First-principles data

PBEsol gives zinc-blende CdSe (-0.5% biaxial strain in the (001) plane) a direction-averaged hole mass mh (harmonic mean) of 0.131 m0, a Hill shear modulus of 15.27 GPa, an E_Hill of 41.71 GPa, a total energy per atom referenced to zero strain of 0.232 meV/atom and an average in-plane stress (tensile positive) of -0.233 GPa. When CdSe (F-43m) is measured, the Young's modulus is 53 GPa (film, on GaSb (211)B substrate, nanoindentation). When unstrained CdSe (P63mc) is measured, the hole mass is 0.6 m_e (density-of-states) and the shear modulus is 15.29 GPa (polycrystal, 295 K, from pulse-echo speeds of sound).
PBEsol predicts that GaAs has a mean atomic volume of 22.7 Å^3/atom. When it is measured, the volume is 22.59 Å³/atom (diffraction).